With r2SCAN+U, we obtain for Cu13O7 (P-1) a calculated E_gap of 0.00 eV.
Calculations on CaO (P63/mmc) with r2SCAN yield a calculated E_gap of 4.00 eV. Measurements on CaO (Fm-3m) find a band gap of 7.0 eV.
With HSEsol, we obtain for BiCu16Zn7AlSi7Te32 (Cm) a calculated E_gap of 0.73 eV.
Calculations on ordered Ga0.875Al0.125Sb (F-43m) with HSE06 with spin-orbit coupling yield a calculated E_gap of 0.69 eV.
Calculations on K3Na2In4I9 (I4/mmm) with HSE06 with spin-orbit coupling yield a calculated E_gap of 1.81 eV.
With HSEsol, we obtain for Ag2MgGeSe4 (I-4) a calculated E_gap of 1.53 eV.
Calculations on Li7ScHf2N6 (P-31m) with HSE06 yield a calculated E_gap of 2.76 eV.
With HSE06, we obtain for TaAsO4 (Pmna) a calculated E_gap of 3.77 eV.
Calculations on ordered Ge0.5Si0.5O2 (C2) with HSE06 yield a calculated E_gap of 6.25 eV.
With r2SCAN, we obtain for Sr2Nb6OF16 (I4/m) a calculated E_gap of 1.38 eV.
Calculations on ordered Ge0.125Si0.875 (P63mc) with HSE06 yield a calculated E_gap of 0.77 eV.
Calculations on BaTiO2(O2) (Pna21) with HSE06 yield a calculated E_gap of 5.14 eV.